First-principles data

Formula & Symmetry & System & Functional & Result & experiment \\
\hline
BaEuSi4 & P-3m1, #164 & - & PET-OMat-S (machine-learned potential) & G_VRH 30.39 GPa; polycrystalline Young's modulus (Hill) 76.93 GPa; single-crystal elastic constant C11 102.1 GPa; single-crystal elastic constant C12 55.63 GPa; single-crystal elastic constant C13 29.03 GPa; single-crystal elastic constant C33 75.75 GPa & - \\
Ti2N2O & Cmc21 & - & PBEsol & G_VRH 27.99 GPa; polycrystalline Young's modulus (Hill) 77.05 GPa; Voigt-Reuss-Hill Poisson ratio ν_VRH 0.377; aggregate compressional wave velocity V_P 7.037 km/s; transverse wave speed c_T in a polycrystalline solid 3.132 km/s & - \\
sodalite-type MgO & - & - & r2SCAN & G_VRH 36.79 GPa; polycrystalline Young's modulus (Hill) 98.84 GPa; relative energy (rocksalt phase = 0) 202.1 meV per atom & MgO (Fm-3m): shear modulus = 130.8 GPa, Young's modulus = 310 GPa (ceramic, typical value) \\
Ce2TiO6 & P-3m1, #164 & - & PBEsol & G_VRH 82.11 GPa; polycrystalline Young's modulus (Hill) 216.9 GPa; single-crystal elastic constant C11 298.3 GPa; single-crystal elastic constant C12 144.7 GPa; single-crystal elastic constant C13 161.3 GPa & - \\
InGa4AlN6 & P3m1, #156 & - & GFN1-xTB (tight binding) & G_VRH 46.48 GPa; polycrystalline Young's modulus (Hill) 119.8 GPa; single-crystal elastic constant C11 161.3 GPa; single-crystal elastic constant C12 63.54 GPa; single-crystal elastic constant C13 52.59 GPa; single-crystal elastic constant C33 191.6 GPa & - \\
SrAg2BiP & I4mm & - & PET-OMat-S (machine-learned potential) & G_VRH 16.58 GPa; polycrystalline Young's modulus (Hill) 44.59 GPa; single-crystal elastic constant C11 78.66 GPa; single-crystal elastic constant C12 24.27 GPa; single-crystal elastic constant C13 42.32 GPa; single-crystal elastic constant C33 56.90 GPa & - \\
Ge3Si2C & I-4m2, #119 & - & PBE & G_VRH 65.33 GPa; polycrystalline Young's modulus (Hill) 157.9 GPa; single-crystal elastic constant C11 178.6 GPa; single-crystal elastic constant C12 34.67 GPa; single-crystal elastic constant C13 55.53 GPa; single-crystal elastic constant C33 164.6 GPa & - \\
ordered Zr0.25Ti0.75Si & Pm, #6 & - & PET-OMat-S (machine-learned potential) & G_VRH 89.29 GPa; polycrystalline Young's modulus (Hill) 221.5 GPa; Voigt-Reuss-Hill Poisson ratio ν_VRH 0.240; aggregate compressional wave velocity V_P 7.544 km/s; transverse wave speed c_T in a polycrystalline solid 4.411 km/s; Debye characteristic temperature from elastic data 581.6 K & - \\
sphalerite-type CdTe & - & - & PET-OMat-S+D3(BJ) (machine-learned potential) & G_VRH 9.62 GPa; polycrystalline Young's modulus (Hill) 26.58 GPa; single-crystal elastic constant C11 44.18 GPa; single-crystal elastic constant C12 34.17 GPa; single-crystal elastic constant C44 14.86 GPa; Voigt-Reuss-Hill Poisson ratio ν_VRH 0.382 & shear modulus = 13.9 GPa (polycrystal), Young's modulus = 36.5 GPa (polycrystal, 298 K, hot-pressed Irtran), C11 = 53.5 GPa (300 K), C12 = 36.5 GPa (cubic, single crystal, 300 K, ultrasonic or resonance frequency), C44 = 20.18 GPa (single crystal, 300 K), Poisson's ratio = 0.41 (zincblende) \\
GaAlAsSb & Pmm2 & on the lattice of GaAlPSb & MACE-MPA-0 (machine-learned potential) & G_VRH 28.55 GPa; polycrystalline Young's modulus (Hill) 76.41 GPa & - \\
Hf2SnSe6 & P-3m1 & - & PBE+D3(BJ) & G_VRH 23.46 GPa; polycrystalline Young's modulus (Hill) 57.60 GPa; single-crystal elastic constant C11 114.7 GPa; single-crystal elastic constant C12 24.86 GPa; single-crystal elastic constant C13 10.33 GPa & - \\
RuCoNiSi6 & I4mm, #107 & - & SevenNet-0 (machine-learned potential) & G_VRH 13.70 GPa; polycrystalline Young's modulus (Hill) 39.93 GPa; single-crystal elastic constant C11 168.2 GPa; single-crystal elastic constant C12 138.1 GPa; single-crystal elastic constant C13 152.4 GPa; single-crystal elastic constant C33 185.6 GPa & - \\
zinc-blende GaSb & - & at the lattice parameters of AlSb & r2SCAN & G_VRH 33.83 GPa; polycrystalline Young's modulus (Hill) 82.20 GPa; single-crystal elastic constant C11 80.70 GPa; single-crystal elastic constant C12 31.76 GPa; single-crystal elastic constant C44 42.02 GPa & unstrained GaSb (F-43m): shear modulus = 34.2 GPa (isotropic average of measured elastic constants), C44 = 43.16 GPa (single crystal, 298 K); unstrained GaSb (sphalerite, F-43m): Young's modulus = 76 GPa; unstrained GaSb (zinc blende, F-43m): C12 = 41.43 GPa; unstrained GaSb (zincblende, F-43m): C11 = 88.42 GPa (298 K) \\
antiperovskite Sr3PbO & Pm-3m & - & LDA & G_VRH 39.87 GPa; polycrystalline Young's modulus (Hill) 95.17 GPa; single-crystal elastic constant C11 101.2 GPa; single-crystal elastic constant C12 27.01 GPa; single-crystal elastic constant C44 41.82 GPa; Voigt-Reuss-Hill Poisson ratio ν_VRH 0.194 & - \\
ordered HfW0.5Mo0.5N2 & C2/m, #12 & - & PET-OMat-S (machine-learned potential) & G_VRH 162.9 GPa; polycrystalline Young's modulus (Hill) 411.9 GPa; Voigt-Reuss-Hill Poisson ratio ν_VRH 0.264; aggregate compressional wave velocity V_P 6.236 km/s; transverse wave speed c_T in a polycrystalline solid 3.530 km/s; Debye characteristic temperature from elastic data 525.5 K & - \\
ordered CuIn0.5Al0.5O2 & P-3m1, #164 & - & SevenNet-0+D3(BJ) (machine-learned potential) & G_VRH 37.23 GPa; polycrystalline Young's modulus (Hill) 102.8 GPa; single-crystal elastic constant C11 173.0 GPa; single-crystal elastic constant C12 81.57 GPa; single-crystal elastic constant C13 110.8 GPa; single-crystal elastic constant C33 480.2 GPa & - \\